First-principles data

wolfram by DFT (PBE) → lattice constant a 3.185 Å, density 18.89 g/cm³, mean distance to the nearest neighbour 2.759 Å; vs measured: a = 3.16 Å (bcc, 298 K), density 19.3 g/cm³ (cubic)
GaIn₃SbAs₃ (Pm), -2.25% (001) biaxial strain by DFT (PBE) → lattice constant a 7.023 Å, lattice constant b 4.264 Å, lattice constant c 7.715 Å, density 5.467 g/cm³, mean distance to the nearest neighbour 2.601 Å, shortest distance from As to its first shell of neighbours 2.497 Å
t-platinum dibismuthide by r2SCAN+D3(BJ) → lattice constant a 6.595 Å, lattice constant c 6.187 Å, density 13.10 g/cm³, mean distance to the nearest neighbour 2.781 Å; vs measured: a = 6.571, c = 6.171 Å (trigonal layered, noncentrosymmetric P31m, single crystal, single-crystal X-ray diffraction); PtBi2 (pyrite, Pa-3): density 13.526 g/cm³ (298 K)
4H-Mn₂SrBaO₆, +1% (0001) biaxial strain by DFT (PBEsol) (remark: not the ground state) → lattice constant a 5.603 Å, lattice constant c 9.058 Å, density 5.809 g/cm³, mean distance to the nearest neighbour 2.084 Å, shortest distance from O to its first shell of neighbours 1.904 Å, longest distance from O to its first shell of neighbours 1.910 Å
delta-AuSn (P63/mmc) by DFT (PBEsol) → lattice constant a 4.336 Å, lattice constant c 5.540 Å, density 11.62 g/cm³, mean distance to the nearest neighbour 2.816 Å, shortest distance from Au to its first shell of neighbours 2.770 Å, longest distance from Au to its first shell of neighbours 2.861 Å; vs measured: a = 4.323, c = 5.523 Å (NiAs (B8) type, powder, X-ray diffraction), density 11700 kg/m³, or 11.7 g/cm³ (δ)
TiO2 (Pnma) by DFT (PBEsol) → lattice constant a 5.912 Å, lattice constant b 3.719 Å, lattice constant c 9.030 Å, density 2.672 g/cm³, mean distance to the nearest neighbour 1.825 Å, shortest distance from O to its first shell of neighbours 1.771 Å; vs measured: TiO2 (rutile, P42/mnm): density 4.17 g/cm³ (given as specific gravity)
ordered Mg₀.₃₇₅Zn₀.₆₂₅S (Pm), -1% (100) biaxial strain by DFT (r2SCAN) → lattice constant a 6.789 Å, lattice constant b 3.838 Å, lattice constant c 12.55 Å, density 3.333 g/cm³, mean distance to the nearest neighbour 2.343 Å, shortest distance from Zn to its first shell of neighbours 2.319 Å
Bi₈Ni₂Pd₂Ca₃ (Pbam) by DFT (PBE) → lattice constant a 10.79 Å, lattice constant b 16.91 Å, lattice constant c 4.236 Å
ordered Ge₀.₇₅Si₀.₂₅O₂ (R3̄), +0.8% [11̄00] uniaxial strain by DFT (PBEsol) → lattice constant a 6.573 Å, lattice constant c 8.158 Å, density 6.133 g/cm³, mean distance to the nearest neighbour 1.856 Å, shortest distance from Ge to its first shell of neighbours 1.893 Å, longest distance from Ge to its first shell of neighbours 1.965 Å
Al₅Ga₂InN₈ (P4̄2m), -1.5% (001) biaxial strain by DFT (PBE) → lattice constant a 4.453 Å, lattice constant c 9.158 Å, density 4.584 g/cm³, mean distance to the nearest neighbour 1.924 Å, shortest distance from Al to its first shell of neighbours 1.897 Å, longest distance from Al to its first shell of neighbours 1.909 Å
Ni₂Lu₅Sb (I4/mcm) by DFT (PBE) → lattice constant a 7.435 Å, lattice constant c 13.17 Å
RhCo4 (R-3m), +1.5% uniaxial strain along [0001] by DFT (PBEsol) → lattice constant a 2.523 Å, lattice constant c 30.81 Å, density 9.934 g/cm³, mean distance to the nearest neighbour 2.462 Å, shortest distance from Co to its first shell of neighbours 2.447 Å, longest distance from Co to its first shell of neighbours 2.608 Å
HfTa2C3 (P-3m1) by DFT (PBEsol) → lattice constant a 3.178 Å, lattice constant c 7.777 Å, density 14.08 g/cm³, mean distance to the nearest neighbour 2.238 Å, shortest distance from Hf to its first shell of neighbours 2.281 Å, longest distance from Hf to its first shell of neighbours 2.281 Å
IrO2 (P42/mnm), +2% biaxial strain in the (110) plane by DFT (r2SCAN) → lattice constant a 4.529 Å, lattice constant c 3.242 Å, density 11.20 g/cm³, mean distance to the nearest neighbour 1.986 Å, shortest distance from Ir to its first shell of neighbours 1.958 Å, longest distance from Ir to its first shell of neighbours 2.039 Å; vs measured: unstrained IrO2 (rutile, P42/mnm): a = 4.499, c = 3.155 Å; unstrained IrO2 (tetragonal, P42/mnm): density 11.7 g/cm³ (298 K)
In₂Hg₃Pt₃ (Pm) by DFT (PBE) → lattice constant a 5.542 Å, lattice constant b 4.139 Å, lattice constant c 7.487 Å, density 13.71 g/cm³, mean distance to the nearest neighbour 2.790 Å, β of the conventional cell 92.99 °
sodium magnesium trifluoride (Pnma) by DFT (r2SCAN) → lattice constant a 5.483 Å, lattice constant b 7.622 Å, lattice constant c 5.319 Å, density 3.116 g/cm³, mean distance to the nearest neighbour 2.039 Å, shortest distance from Mg to another atom 1.979 Å; vs measured: a = 5.487, b = 7.666, c = 5.361 Å (diffraction, on the paper's own axes), density 3.06 g/cm³ (neighborite, calculated from lattice constants, X-ray cell)
TiSiO4 (F-43m), at 3 GPa by DFT (PBEsol) → lattice constant a 7.843 Å, density 1.927 g/cm³, mean distance to the nearest neighbour 1.642 Å, shortest distance from Ti to its first shell of neighbours 1.782 Å, longest distance from Ti to its first shell of neighbours 1.782 Å, change in volume -2.430 %
MnRuAs (P-62m), +1.5% biaxial strain in the (0001) plane by DFT (PBEsol) → lattice constant a 6.539 Å, lattice constant c 3.512 Å, density 8.846 g/cm³, mean distance to the nearest neighbour 2.506 Å, shortest distance from Ru to its first shell of neighbours 2.437 Å, longest distance from Ru to its first shell of neighbours 2.462 Å; vs measured: unstrained MnRuAs (P-62m): a = 6.516, c = 3.614 Å (diffraction)
Zn₃Cd₂S₄Te (R3m) by DFT (PBE) → lattice constant a 4.055 Å, lattice constant c 50.95 Å, density 4.646 g/cm³, mean distance to the nearest neighbour 2.448 Å
WMo3 (R-3m) by DFT (r2SCAN) → lattice constant a 8.932 Å, lattice constant c 2.738 Å, density 12.42 g/cm³, mean distance to the nearest neighbour 2.735 Å
tin dibromide (Pnma), -1.2% (001) biaxial strain by rev-vdW-DF2 → lattice constant a 8.365 Å, lattice constant b 4.149 Å, lattice constant c 10.61 Å, density 5.027 g/cm³, mean distance to the nearest neighbour 2.873 Å, shortest distance from Br to its first shell of neighbours 2.849 Å; vs measured: SnBr2 (Pnma): a = 8.394, b = 4.237, c = 10.525 Å (X-ray powder diffraction, on the paper's own axes); unstrained SnBr2 (Pnma): density 4.923 g/cm³
VNaKF₅ (Cmcm) by PBE+U → lattice constant a 5.932 Å, lattice constant b 14.32 Å, lattice constant c 5.932 Å
ordered PdTe₀.₅Se₀.₅ (P6̄m2), at 2 GPa by DFT (PBEsol) → lattice constant a 4.245 Å, lattice constant c 17.48 Å, density 7.658 g/cm³, mean distance to the nearest neighbour 2.499 Å, shortest distance from Te to its first shell of neighbours 2.451 Å, longest distance from Te to its first shell of neighbours 2.582 Å
Fe₂CdB₂O₇ (R3̄c) by PBE+U → lattice constant a 4.989 Å, lattice constant c 47.88 Å
ordered InAs₀.₅Sb₀.₅ (P3m1), at 1.5 GPa by DFT (r2SCAN) → lattice constant a 4.426 Å, lattice constant c 7.298 Å, density 5.719 g/cm³, mean distance to the nearest neighbour 2.675 Å, shortest distance from As to its first shell of neighbours 2.631 Å, longest distance from As to its first shell of neighbours 2.678 Å
Sr2ZrNbO6 (P4/mmm) by DFT-LDA → lattice constant a 5.721 Å, lattice constant c 4.045 Å, density 5.710 g/cm³, mean distance to the nearest neighbour 2.171 Å
NiCr₃Co₂O₈ (R3̄m) by PBE+U → lattice constant a 5.970 Å, lattice constant c 14.47 Å
ordered Sn₀.₁₂₅Si₀.₃₇₅Ge₀.₅ (Amm2), +1.2% (010) biaxial strain by DFT (PBE) → lattice constant a 4.115 Å, lattice constant b 8.107 Å, lattice constant c 11.67 Å, density 4.209 g/cm³, mean distance to the nearest neighbour 2.467 Å, shortest distance from Sn to its first shell of neighbours 2.604 Å
InBiSb₂Te₆, sheet by DFT (PBEsol) → lattice constant a 4.271 Å, lattice constant b 7.364 Å, mean distance to the nearest neighbour 2.983 Å, height between the outermost atoms 7.346 Å
GeSi₂O₆ (C222), +2% (010) biaxial strain by DFT (PBEsol) → lattice constant a 5.246 Å, lattice constant b 8.823 Å, lattice constant c 5.782 Å, density 2.789 g/cm³, mean distance to the nearest neighbour 1.638 Å, shortest distance from Si to its first shell of neighbours 1.625 Å
NbVO₄ (Pmma) by DFT (PBE) → lattice constant a 6.152 Å, lattice constant b 3.972 Å, lattice constant c 8.798 Å, density 3.211 g/cm³, mean distance to the nearest neighbour 1.886 Å, shortest distance from V to its first shell of neighbours 1.785 Å
ordered NbSe₁.₅Te₀.₅ (P3m1), -1% (0001) biaxial strain by PBE+D3(BJ) → lattice constant a 3.437 Å, lattice constant c 12.52 Å, density 7.133 g/cm³, mean distance to the nearest neighbour 2.619 Å, shortest distance from Nb to its first shell of neighbours 2.575 Å, longest distance from Nb to its first shell of neighbours 2.783 Å